Simulation summary

1. WTaN<sub>2</sub> (space group Pmm2): PBE cell length a 2.893 Å, unit cell dimension b 2.919 Å, c-axis length 5.041 Å, density 15.32 g/cm3, average nearest-neighbor distance ⟨d<sub>NN</sub>⟩ 2.217 Å, shortest Ta–neighbor distance in the first coordination shell 2.221 Å
2. ordered SrHf<sub>0.5</sub>Ti<sub>0.5</sub>O<sub>3</sub> (space group I4/m): LDA cell length a 5.547 Å, c-axis length 7.986 Å, density 6.725 g/cm3, average nearest-neighbor distance ⟨d<sub>NN</sub>⟩ 2.078 Å
3. double perovskite TiLa<sub>2</sub>MgO<sub>6</sub>: PBE cell length a 5.578 Å, unit cell dimension b 5.649 Å, c-axis length 9.674 Å, density 5.939 g/cm3, average nearest-neighbor distance ⟨d<sub>NN</sub>⟩ 2.073 Å, conventional-cell β 125.1 degrees; vs measured: a = 5.564 Å (powder XRD, on the paper's own axes)
4. SrFeNiO4 (space group Cm): PBE+U cell length a 18.82 Å, unit cell dimension b 8.141 Å, c-axis length 5.283 Å, conventional-cell β 90.10 degrees
5. NbTa<sub>2</sub>N<sub>3</sub> (space group P3): r2SCAN cell length a 5.216 Å, c-axis length 5.819 Å, density 12.03 g/cm3, average nearest-neighbor distance ⟨d<sub>NN</sub>⟩ 2.085 Å, shortest Nb–neighbor distance in the first coordination shell 2.053 Å, first-shell Nb bond distance (max.) 2.184 Å
6. AlIn3Sb2P2 (space group Cmm2), at 3 GPa: PBEsol cell length a 8.429 Å, unit cell dimension b 8.510 Å, c-axis length 6.012 Å, density 5.212 g/cm3, average nearest-neighbor distance ⟨d<sub>NN</sub>⟩ 2.501 Å, average distance from the Al site to its 4 nearest neighbors 2.494 Å
7. Al<sub>2</sub>GaIn<sub>4</sub>P<sub>7</sub> (space group R3m), at 1 GPa: PBEsol cell length a 4.010 Å, c-axis length 68.90 Å, density 4.152 g/cm3, average nearest-neighbor distance ⟨d<sub>NN</sub>⟩ 2.414 Å, shortest Al–neighbor distance in the first coordination shell 2.346 Å, first-shell Al bond distance (max.) 2.417 Å
8. ordered PbZr<sub>0.5</sub>Ti<sub>0.5</sub>O<sub>3</sub> (space group Pmm2), under uniaxial strain of +2% in the [001] direction: PBE cell length a 4.013 Å, unit cell dimension b 7.951 Å, c-axis length 4.541 Å, density 7.444 g/cm3, average nearest-neighbor distance ⟨d<sub>NN</sub>⟩ 2.041 Å, shortest Pb–neighbor distance in the first coordination shell 2.487 Å
9. Au3AgSn4 (space group R3), +1% biaxial strain in the (0001) plane: PBE cell length a 8.842 Å, c-axis length 8.153 Å, density 10.59 g/cm3, average nearest-neighbor distance ⟨d<sub>NN</sub>⟩ 2.902 Å, shortest Ag–neighbor distance in the first coordination shell 2.990 Å, first-shell Ag bond distance (max.) 3.120 Å
10. Ga8CoHo2 (space group No. 123): PBE cell length a 4.231 Å, c-axis length 11.10 Å; vs measured: a = 4.219, c = 10.994 Å (tetragonal Ga8CoHo2 type, 300 K, powder XRD)
11. Nb<sub>5</sub>Ti<sub>5</sub>Ge<sub>6</sub> (space group Amm2), under uniaxial strain of +2.4% in the [100] direction: PBEsol cell length a 5.388 Å, unit cell dimension b 13.07 Å, c-axis length 7.581 Å, density 7.091 g/cm3, average nearest-neighbor distance ⟨d<sub>NN</sub>⟩ 2.591 Å, shortest Ge–neighbor distance in the first coordination shell 2.547 Å
12. Nb2MnSi6 (space group C222), +3% biaxial strain in the (001) plane: PBE cell length a 4.771 Å, unit cell dimension b 8.465 Å, c-axis length 6.446 Å, density 5.221 g/cm3, average nearest-neighbor distance ⟨d<sub>NN</sub>⟩ 2.521 Å, shortest Nb–neighbor distance in the first coordination shell 2.564 Å
13. ordered TiGe<sub>0.25</sub>Si<sub>1.75</sub> (space group C2): r2SCAN cell length a 8.561 Å, unit cell dimension b 8.281 Å, c-axis length 4.811 Å, density 4.485 g/cm3, average nearest-neighbor distance ⟨d<sub>NN</sub>⟩ 2.531 Å, conventional-cell β 90.04 degrees
14. ordered In<sub>0.5</sub>Ga<sub>0.5</sub>N (space group P6<sub>3</sub>mc): PBEsol cell length a 3.291 Å, c-axis length 10.69 Å, density 7.037 g/cm3, average nearest-neighbor distance ⟨d<sub>NN</sub>⟩ 1.980 Å, shortest Ga–neighbor distance in the first coordination shell 1.890 Å, first-shell Ga bond distance (max.) 2.042 Å
15. ordered Mg<sub>0.5</sub>Zn<sub>0.5</sub>SnO<sub>3</sub> (space group R3): LDA cell length a 5.247 Å, c-axis length 13.93 Å, density 6.348 g/cm3, average nearest-neighbor distance ⟨d<sub>NN</sub>⟩ 2.020 Å
16. orthorhombic TiNiSi (space group Pnma), +3% biaxial strain in the (100) plane: PBE cell length a 6.024 Å, unit cell dimension b 3.774 Å, c-axis length 7.241 Å, density 5.433 g/cm3, average nearest-neighbor distance ⟨d<sub>NN</sub>⟩ 2.425 Å, shortest Ni–neighbor distance in the first coordination shell 2.333 Å; vs measured: TiNiSi (Pnma): a = 6.139 Å (powder, Guinier X-ray diffraction, on the paper's own axes)